Computed values

| crystal | space group | system | functional | remark | result | lab value |
|---|---|---|---|---|---|---|
| ZnAlAsSe | R3m | - | HSE06+D3 | - | calculated smallest direct gap 2.56 eV; D_calc 4.62 g/cm³; energy above the convex hull of competing phases 4 meV/atom | - |
| Th2Fe3B6 | Cmmm | - | r2SCAN meta-GGA | - | G 134 GPa; Young's modulus E 320 GPa | - |
| SrCa15Bi32O64 | C2/m | - | r2SCAN+rVV10 | - | D_calc 7.33 g/cm³; energy above the convex hull of competing phases 28 meV/atom; cohesion energy 4.56 eV/atom | - |
| alpha-BiNbO4 | - | V_O (q = 0) defect, O-rich | r2SCAN meta-GGA | - | defect formation enthalpy ΔHf 4.29 eV | - |
| La3ZrO | Pm-3m | - | DFT (PBEsol) | - | G 34 GPa; Young's modulus E 87 GPa | - |
| Fe3GeTe2 | P63/mmc | - | r2SCAN meta-GGA | - | crystal elongation from the Wulff construction 1 | - |
| SrWO4 | P21/c | - | r2SCAN meta-GGA | - | depth of the in-gap state of the self-trapped hole 2.36 eV; hole self-trapping energy 0.939 eV | - |
| RuB | P-6m2 | (21-30) surface | r2SCAN+rVV10 | - | surface energy per unit area 3.50 J/m2 | - |
| Ca2Hf3O8 | C2/m | - | G0W0 with the Bethe-Salpeter equation (from r2SCAN) | - | lowest G₀W₀-BSE excitation energy at Q = 0 5.92 eV; calculated Eb of the optical-gap exciton 0.87 eV | - |
| TiTaRu2 | Fm-3m | - | r2SCAN meta-GGA | - | ΔHf -0.61 eV/atom | - |
| Fe5Ni | Cmmm | - | r2SCAN meta-GGA | - | average energy of a set of vacancies 1.61 eV | - |
| SnP2S6 | R3 | - | HSE06+D3 | - | calculated band gap Eg 2.30 eV | band gap = 2.3 eV (layered rhombohedral R3, single crystal, UV-Vis-NIR transmission) |
| In8Al24SbP31 | R3m | - | r2SCANh | - | calculated band-gap energy (incl. SOC) 2.23 eV; D_calc 3.15 g/cm³; energy above the convex hull of competing phases 28 meV/atom | - |
| CoPt2 | I41/amd | (114) surface plane | r2SCAN meta-GGA | - | vacuum work function 5.10 eV | - |
| Ti3Pd5 | P4/mmm | (110) surface | r2SCAN meta-GGA | - | H adsorption energy (r2SCAN) -0.76 eV; S adsorption energy (r2SCAN) -2.884 eV; r2SCAN-calculated ΔΔE_ads(H − S) 2.12 eV | - |
| Nb3Ru4Zn | P4/mmm | - | r2SCAN meta-GGA | - | ΔHf -0.35 eV/atom | - |
| Pt4SeS3 | P-4m2 | - | RPBE | - | O adsorption energy (RPBE) 1.70 eV | - |
| TbMnO3 | P63cm | - | r2SCAN meta-GGA | 4f moments left out; the magnetic order is undecided | max. atomic moment 3.17 μ_B; saturation magnetisation μ_0M_s 0.25 T; lowest energy among non-FM spin configurations, referenced to FM -36 meV per magnetic atom | - |
| Sr2Ag6In | P-3m1 | - | DFT (PBEsol) | - | volume per atom 22.3 A^3/atom | - |
| Mg2ZrIr3 | Cmmm | (001) surface | r2SCAN meta-GGA | - | surface energy per unit area 2.09 J/m2 | - |
| Au2Be | I4/mmm | - | r2SCAN with the RPA's correction | - | mean energy of a vacancy set including the random-phase approximation correction 0.78 eV | - |
| AcPtAl | Pnma | (101) surface, slab: large | r2SCAN meta-GGA | - | H adsorption energy (r2SCAN) -0.642 eV; ΔE_ads(CO) at the r²SCAN level -1.55 eV; r2SCAN adsorption energy of H relative to that of CO 0.90 eV | - |
| Y2PdAl | P4/mmm | - | r2SCAN meta-GGA | - | volume per atom 22.5 A^3/atom | - |
| AgIn3Sb2Te2 | P-4m2 | elements: metals | r2SCAN+rVV10 | - | lowest antisite pair formation energy 0.48 eV | - |
| Ca3Al2O6 | R-3m | (21-31) surface | r2SCAN meta-GGA | perhaps lowered by a distortion | surface energy per unit area 1.19 J/m2 | - |
| ScTiSn | P4/nmm | - | r2SCAN meta-GGA | - | calculated band gap Eg 0.00 eV | - |
| ZrSnO4 | Cmmm | Sr on Sn's site | the study of a defect (r2SCAN, against HSE06's band edges, with one trapped carrier's self-interaction removed) | - | ΔHf of the defect at EF = E_VBM + Eg/2 in its most favorable growth limit 2.87 eV | - |
| Ba2UO5 | C2/c | - | HSE06 hybrid DFT | - | calculated band gap Eg 4.09 eV | - |
| Hg3SeS2 | Cc | (22-1) surface | r2SCAN+rVV10 | - | surface energy per unit area 0.37 J/m2 | - |
| Ni2PtSn4 | R-3m | - | r2SCAN+rVV10 | - | bulk modulus B0 122 GPa | - |
| PtTe2 | R-3m | no spin | r2SCAN+D4 | - | D_calc 9.12 g/cm³; DOS at EF 0.229 per eV per atom | PtTe2 (CdI2 type, P-3m1): density = 9.8 g/cm³ (single crystal, slightly Pt-deficient, trace S, hydrostatic weighing) |
| Ca7ZnHf12O32 | Cm | - | r2SCAN meta-GGA | - | bulk modulus B0 107 GPa | - |